Calculated properties

| Crystal | Symmetry | Case | Functional | Volume [Å³/atom] | measured |
|---|---|---|---|---|---|
| CaC2-type C<sub>2</sub>Sr | - | uniaxial strain ε = -3% along [110] | PET-OMAD-S (machine-learned potential) | 18.0 | unstrained C2Sr (I4/mmm): volume = 19.09 Å³/atom (diffraction) |
| In<sub>2</sub>N<sub>3</sub>Sc | Cmc2<sub>1</sub>, no. 36 | uniaxial strain ε = +1% along [001] | r2SCAN | 15.3 | - |
| ordered WS<sub>1.5</sub>Se<sub>0.5</sub> | P3m1, no. 156 | - | GFN1-xTB (tight binding) | 17.4 | - |
| bcc Ta | - | biaxially strained by -2% in the (001) plane | spline MEAM (force field) | 18.0 | unstrained Ta (Im-3m): volume = 18.01 Å³/atom (diffraction) |
| TaWSi2 | Pmmm | at 3 GPa | r2SCAN | 14.7 | - |
| ordered Sc<sub>0.75</sub>In<sub>0.25</sub>N | C2/m, no. 12 | biaxially strained by -1.5% in the (001) plane | SevenNet-0 (machine-learned potential) | 11.6 | - |
| AgAlTe<sub>2</sub> | Amm2, no. 38 | P = 2 GPa | LDA | 24.7 | AgAlTe2 (I-42d) at ambient pressure: volume = 29.31 Å³/atom (diffraction) |
| CuGaSe<sub>2</sub> | P4/mmm, no. 123 | uniaxial strain ε = +1.5% along [001] | PBEsol | 17.9 | unstrained CuGaSe2 (I-42d): volume = 21.76 Å³/atom (293 K, diffraction) |